Calculated properties

Calculations on Co4GeSi (P4/mmm) with HSE06 hybrid DFT yield a mean density of states in a window of roughly ±0.2 eV centred on E_F of 0.521 states/eV per atom, a degree of spin polarisation around E_F of -26.44 % and a highest spin magnetic moment among all atomic sites of 1.536 μB.
With r2SCAN meta-GGA, we obtain for GaInNSb (Pmn21, orthorhombic) a mean density of states in a window of roughly ±0.2 eV centred on E_F of 0.139 states/eV per atom.
With vdW-DF-C09, we obtain for Nb2SSe3 (P3m1, trigonal) a mean density of states in a window of roughly ±0.2 eV centred on E_F of 0.959 states/eV per atom.
Calculations on Sr2Zn2In2Al3Ga (C2) with DFT (PBEsol) yield a mean density of states in a window of roughly ±0.2 eV centred on E_F of 0.302 states/eV per atom, a Voigt–Reuss–Hill shear modulus of 31.83 GPa, a Young's modulus (Voigt–Reuss–Hill average) of 79.75 GPa, a ν_VRH of 0.253, a polycrystalline longitudinal elastic wave velocity v_l of 4.312 km s⁻¹ and a shear sound speed (polycrystalline) of 2.480 km s⁻¹.
Calculations on Al3PtNb2 (Cmmm, orthorhombic) with r2SCAN+SOC yield a mean density of states in a window of roughly ±0.2 eV centred on E_F of 0.366 states/eV per atom.
Calculations on MoPt3 (I4/mmm) with HISS yield a mean density of states in a window of roughly ±0.2 eV centred on E_F of 0.464 states/eV per atom and an average v_F of 6.620 10⁵ m/s.
With HSE06 hybrid DFT, we obtain for Ga2CuRh (I-4m2, tetragonal) (at the lattice parameters of CoCuGa2) a mean density of states in a window of roughly ±0.2 eV centred on E_F of 0.179 states/eV per atom and an average v_F of 10.21 10⁵ m/s.
Calculations on ScCaS2 (P4/mmm, tetragonal) (at the lattice parameters of CaYS2) with HSE12s yield a mean density of states in a window of roughly ±0.2 eV centred on E_F of 0.349 states/eV per atom and an average v_F of 6.499 10⁵ m/s.
Calculations on Pd5Ti3 (P4/mmm, tetragonal) (ε_biax = +3% in the (001) plane) with HISS yield a mean density of states in a window of roughly ±0.2 eV centred on E_F of 0.376 states/eV per atom, an E(ε) − E(0) of 22.05 meV/atom and a mean in-plane stress σ_∥ (positive = tensile) of 7.652 GPa.
With AM05+SOC, we obtain for TiCrNiAl (F-43m) (+2.4% uniaxial strain along [001], other dimensions held) a mean density of states in a window of roughly ±0.2 eV centred on E_F of 1.837 states/eV per atom, a highest spin magnetic moment among all atomic sites of 2.196 μB and a magnitude of the largest atomic orbital magnetic moment of 0.021 μB.
Calculations on Ca4Au (Pm-3m) (on the lattice of Ca4Ni) with HSE06 hybrid DFT yield a mean density of states in a window of roughly ±0.2 eV centred on E_F of 0.954 states/eV per atom.
Calculations on MgHg3S2Se2 (R3m) with TASK yield a mean density of states in a window of roughly ±0.2 eV centred on E_F of 0.357 states/eV per atom.
With r2SCAN+SOC, we obtain for AuPt (Pmmn) a mean density of states in a window of roughly ±0.2 eV centred on E_F of 0.751 states/eV per atom and an average v_F of 3.928 10⁵ m/s.
Calculations on Gd2B (R-3m, rhombohedral) with SOGGA yield a mean density of states in a window of roughly ±0.2 eV centred on E_F of 1.540 states/eV per atom, an average v_F of 1.694 10⁵ m/s, a degree of spin polarisation around E_F of -9.28 % and a highest spin magnetic moment among all atomic sites of 6.968 μB.
With MS-PBEl, we obtain for Mn2P (I4/mcm, tetragonal) a mean density of states in a window of roughly ±0.2 eV centred on E_F of 1.001 states/eV per atom.
With DFT (PBEsol), we obtain for AuSi (Immm, orthorhombic) (at the lattice parameters of CuSi) a mean density of states in a window of roughly ±0.2 eV centred on E_F of 0.184 states/eV per atom and an average v_F of 8.746 10⁵ m/s.
With optB88-vdW, we obtain for CoRuY4 (I422, tetragonal) (at the lattice parameters of Sc4RuCo) a mean density of states in a window of roughly ±0.2 eV centred on E_F of 1.079 states/eV per atom.
With r2SCAN meta-GGA, we obtain for 1T-NbTe2 (P-3m1) (at 2 GPa) a mean density of states in a window of roughly ±0.2 eV centred on E_F of 0.614 states/eV per atom and an average v_F of 4.701 10⁵ m/s.
With r2SCAN meta-GGA, we obtain for Sc2TmO4I (P4/mmm, tetragonal) a mean density of states in a window of roughly ±0.2 eV centred on E_F of 0.629 states/eV per atom, a degree of spin polarisation around E_F of -100 % and a highest spin magnetic moment among all atomic sites of 1.916 μB.
With HSEsol, we obtain for hexagonal CoMnGe (ε_biax = +2.4% in the (10-10) plane) a mean density of states in a window of roughly ±0.2 eV centred on E_F of 0.277 states/eV per atom, a degree of spin polarisation around E_F of -17.54 %, a highest spin magnetic moment among all atomic sites of 3.926 μB, an E(ε) − E(0) of 9.851 meV/atom and a mean in-plane stress σ_∥ (positive = tensile) of 5.028 GPa. As measured, CoMnGe (hexagonal Ni2In-type, P63/mmc) has an ordered moment of 2.4 μB (for Mn, NMR).
With r2SCAN-L, we obtain for Ru2IrNi2Al5 (P4mm) a mean density of states in a window of roughly ±0.2 eV centred on E_F of 0.412 states/eV per atom.
With r2SCAN meta-GGA, we obtain for Al4NiLaGe2 (R-3m, rhombohedral) (ε_biax = -2% in the (0001) plane) a mean density of states in a window of roughly ±0.2 eV centred on E_F of 0.191 states/eV per atom, an E(ε) − E(0) of 9.996 meV/atom and a mean in-plane stress σ_∥ (positive = tensile) of -4.290 GPa.
Calculations on YAg (Pm-3m) with DFT (PBEsol) yield a mean density of states in a window of roughly ±0.2 eV centred on E_F of 0.653 states/eV per atom, an average v_F of 5.467 10⁵ m/s, a polarization-averaged intraband plasma energy of 4.946 eV and a directionally averaged resistivity–mean free path product of 12.39 10⁻¹⁶ Ω m².
Calculations on CoSi2 (I4/mcm, tetragonal) (4.5 GPa) with SCAN+rVV10 yield a mean density of states in a window of roughly ±0.2 eV centred on E_F of 0.306 states/eV per atom.
Calculations on AlGaMn4 (Cmmm, orthorhombic) (-3.6% equibiaxial strain in (001), other strain components zero) with vdW-DF-C09 yield a mean density of states in a window of roughly ±0.2 eV centred on E_F of 0.899 states/eV per atom.
With r2SCAN meta-GGA, we obtain for ZnRuBa2O6 (Fm-3m, cubic) (remark: not the ground state) a mean density of states in a window of roughly ±0.2 eV centred on E_F of 0.503 states/eV per atom, a degree of spin polarisation around E_F of 100 % and a highest spin magnetic moment among all atomic sites of 1.189 μB.
Calculations on CuIn4 (Pm-3m) with DFT (PBEsol) (remark: doubtful) yield a mean density of states in a window of roughly ±0.2 eV centred on E_F of 0.376 states/eV per atom.
With r2SCAN meta-GGA, we obtain for CoNi3Pd2 (P3m1) a mean density of states in a window of roughly ±0.2 eV centred on E_F of 0.996 states/eV per atom, a degree of spin polarisation around E_F of -65.05 % and a highest spin magnetic moment among all atomic sites of 2.025 μB.
Calculations on Nb3MoCN2 (Imm2) with DFT-LDA yield a mean density of states in a window of roughly ±0.2 eV centred on E_F of 0.387 states/eV per atom.
With HSE06 hybrid DFT, we obtain for AuZr2 (I4/mcm, tetragonal) a mean density of states in a window of roughly ±0.2 eV centred on E_F of 1.005 states/eV per atom.
With TM, we obtain for InCu2Rh (P4/mmm, tetragonal) (uniaxial [001] strain of +2.4%, laterally clamped) a mean density of states in a window of roughly ±0.2 eV centred on E_F of 0.244 states/eV per atom, an average v_F of 6.709 10⁵ m/s, an E(ε) − E(0) of 4.183 meV/atom and a uniaxial stress σ (positive in tension) of 5.076 GPa.
With DFT-LDA, we obtain for WIrGe (F-43m) a mean density of states in a window of roughly ±0.2 eV centred on E_F of 0.748 states/eV per atom and an average v_F of 3.678 10⁵ m/s.